Formula  Symmetry  System  Functional  Remark  Result  observed
zinc blende AlN co-doped with 4.17% Zn and 4.17% Hf on the cation sites  -  stress-free, one quasi-random Al44Zn2Hf2N48 cell  LDA  not checked against measurements  unit-cell parameter a 4.373 Å  -
layered hexagonal (held flat) ZnO with Mg on 33.3% of the cation sites  -  clamped to the wurtzite phase's (0001) plane at -1% biaxial strain, one quasi-random Zn32Mg16O48 cell  r2SCAN+rVV10  not checked against measurements  unit-cell parameter a 3.206 Å; lattice parameter c 4.649 Å  -
polar orthorhombic (Pca21) Hf0.5Zr0.5O2 with Ge on 6.25% of the cation sites  -  (111) film at +1% biaxial strain, one quasi-random Hf15Zr15Ge2O64 cell  r2SCAN+rVV10  not checked against measurements  unit-cell parameter a 5.309 Å; lattice parameter b 5.029 Å; lattice parameter c 5.059 Å  -
wurtzite-type Al0.75Sc0.25N with magnesium substituted on 4.17% and silicon on 4.17% of the cation sites  -  stress-free, one quasi-random Al32Sc12Si2Mg2N48 cell  r2SCAN  not checked against measurements  unit-cell parameter a 3.227 Å; lattice parameter c 5.009 Å  -
wurtzite GaN with Li on 2.08% of the cation sites and Hf on 4.17% of the cation sites  -  stress-free, one quasi-random Ga45Hf2LiN48 cell  LDA  not checked against measurements  unit-cell parameter a 3.171 Å; lattice parameter c 5.148 Å  -
gadolinium-doped Hf0.5Zr0.5O2 in the polar Pca2_1 phase, Gd on 6.25% of cation sites with compensating V_O on 1.56% of O sites  -  (001) film at -3% biaxial strain, one quasi-random Hf15Zr15Gd2O63 cell  r2SCAN  not checked against measurements  unit-cell parameter a 5.126 Å; lattice parameter b 4.918 Å; lattice parameter c 5.215 Å  -
scandium-doped AlN, hexagonal BN-like polymorph with planarity enforced, 8.33% cation-site doping  -  clamped to the wurtzite phase's (0001) plane at +3% biaxial strain, one quasi-random Al44Sc4N48 cell  LDA  not checked against measurements  unit-cell parameter a 3.219 Å; lattice parameter c 4.235 Å  -
lanthanum-doped AlN, hexagonal BN-like polymorph with planarity enforced, 8.33% cation-site doping  -  clamped to the wurtzite phase's (0001) plane at +2% biaxial strain, one quasi-random Al44La4N48 cell  PBEsol  not checked against measurements  unit-cell parameter a 3.250 Å; lattice parameter c 4.527 Å  -
Ni1 Si1  Pnma, #62  MnP-type structure, axes b < a < c  PBEsol  -  a-axis lattice constant 5.105 Å; b 3.361 Å; c 5.513 Å  a = 5.173, b = 3.338, c = 5.605 Å (diffraction, on the paper's own axes)
Nb4 Ni1 Si1  P4/mcc, #124  -  r2SCAN  -  a-axis lattice constant 6.219 Å; c 4.947 Å  -
wurtzite GaN with Zn on 8.33% of the cation sites and Zr on 8.33% of the cation sites  -  (0001) film at 0% biaxial strain, one quasi-random Ga40Zn4Zr4N48 cell  PBEsol  not checked against measurements  unit-cell parameter a 3.227 Å; lattice parameter c 5.202 Å  -
polar orthorhombic (Pca21) Hf0.5Zr0.5O2  -  (011) film at -3% biaxial strain, one quasi-random Hf16Zr16O64 cell  LDA  not checked against measurements  unit-cell parameter a 5.042 Å; lattice parameter b 5.014 Å; lattice parameter c 5.009 Å  -
zinc blende GaN with Mg on 25% of the cation sites and Hf on 25% of the cation sites  -  stress-free, one quasi-random Ga24Mg12Hf12N48 cell  r2SCAN+rVV10  not checked against measurements  unit-cell parameter a 4.652 Å  -
Li2 Mg1 Pb1  Fm-3m, #225  -  RPBE  -  a-axis lattice constant 6.926 Å  a = 6.822 Å (diffraction)
polar orthorhombic (Pca21) HfO2 with Ti on 3.12% of the cation sites  -  stress-free, one quasi-random Hf31TiO64 cell  PBEsol  not checked against measurements  unit-cell parameter a 5.223 Å; lattice parameter b 5.008 Å; lattice parameter c 5.035 Å  -
Cu1 Hf2 Si4  Cmcm, #63  axes c < a < b  r2SCAN  -  a-axis lattice constant 3.662 Å; b 32.514 Å; c 3.650 Å  -
wurtzite AlN with Mg on 4.17% of the cation sites and Si on 4.17% of the cation sites  -  stress-free, one quasi-random Al44Mg2Si2N48 cell  r2SCAN+rVV10  not checked against measurements  unit-cell parameter a 3.106 Å; lattice parameter c 4.977 Å  -
wurtzite AlN with Y on 41.7% of the cation sites  -  stress-free, one quasi-random Al28Y20N48 cell  HSE06  not checked against measurements  unit-cell parameter a 3.418 Å; lattice parameter c 5.194 Å  -
wurtzite-structure GaN with 33.3% of its cation sites occupied by In  -  (0001) film at +2% biaxial strain, one quasi-random Ga32In16N48 cell  PBEsol  not checked against measurements  unit-cell parameter a 3.365 Å; lattice parameter c 5.295 Å  -
zinc- and tantalum-doped TiO2 anatase (2 Zn and 4 Ta in place of titanium in 12 formula units)  -  lowest arrangement found, stress-free, space group P-1, the ideal anatase cell's axes a ≤ b  LDA  not checked against measurements  cell parameter a 3.773 Å; b 3.774 Å; c 9.887 Å; V_cell/Z 35.20 Å^3; maximum deviation of the cell angles from 90° 0.2 deg  -
NaCl-type AlN with 33.3% Zn and 16.7% Ta substitution on the cation sublattice  -  stress-free, one quasi-random Al24Zn16Ta8N48 cell  LDA  not checked against measurements  unit-cell parameter a 4.184 Å  -
wurtzite-structure GaN with 33.3% of its cation sites occupied by Nd  -  stress-free, one quasi-random Ga32Nd16N48 cell  r2SCAN+rVV10  not checked against measurements  unit-cell parameter a 3.422 Å; lattice parameter c 5.446 Å  -
polar orthorhombic (Pca21) ZrO2 with Si on 6.25% of the cation sites  -  (111) film at +1% biaxial strain, one quasi-random Zr30Si2O64 cell  LDA  not checked against measurements; the polar phase is strongly distorted  unit-cell parameter a 5.236 Å; lattice parameter b 5.027 Å; lattice parameter c 5.017 Å  -
Ge-doped polar orthorhombic (Pca2_1) ZrO2 with Ge on 6.25% of cation sites, the dopants filling adjacent cation planes normal to the polar phase's c axis in turn  -  stress-free, Zr30Ge2O64 cell  HSE06  not checked against measurements  unit-cell parameter a 5.302 Å; lattice parameter b 5.046 Å; lattice parameter c 5.065 Å  -
wurtzite-type AlN with magnesium substituted on 16.7% and hafnium on 16.7% of the cation sites  -  (0001) film at -2% biaxial strain, one quasi-random Al32Mg8Hf8N48 cell  LDA  not checked against measurements  unit-cell parameter a 3.154 Å; lattice parameter c 5.091 Å  -
gallium-doped Al0.83Sc0.17N, hexagonal BN-like polymorph with planarity enforced, 50% cation-site doping  -  stress-free, one quasi-random Ga24Al16Sc8N48 cell  PBEsol  -  unit-cell parameter a 3.378 Å; lattice parameter c 4.443 Å  -
perovskite SrTiO3:Mg,Ta (1 Mg_Ti + 2 Ta_Ti per 4 f.u.)  -  lowest arrangement found, stress-free, space group P-1, pseudocubic axes a ≤ b ≤ c  r2SCAN+rVV10  not checked against measurements; its symmetry isn't settled  cell parameter a 3.943 Å; b 3.948 Å; c 3.988 Å; V_cell/Z 62.07 Å^3; mean interoctahedral B–X–B bond angle 169.1 deg  -
zinc blende GaN with In on 50% of the cation sites  -  stress-free, one quasi-random Ga24In24N48 cell  r2SCAN+rVV10  not checked against measurements  unit-cell parameter a 4.733 Å  -
polar orthorhombic (Pca21) ZrO2 with Ce on 12.5% of the cation sites, with the dopants filling adjacent cation planes in turn, normal to the polar phase's b axis  -  stress-free, Zr28Ce4O64 cell  LDA  -  unit-cell parameter a 5.237 Å; lattice parameter b 5.070 Å; lattice parameter c 5.094 Å  -
Au2 Be1  I4/mmm, #139  -  r2SCAN  -  a-axis lattice constant 2.896 Å; c 10.266 Å  -
cubic (zinc blende) AlN with 2.08% cation substitution by Be and 2.08% anion substitution by O  -  stress-free, one quasi-random Al47BeN47O cell  LDA  not checked against measurements  unit-cell parameter a 4.335 Å  -
BaPd  Cmcm  axes a < c < b  r2SCAN  -  a-axis lattice constant 4.426 Å; b 11.837 Å; c 4.676 Å  -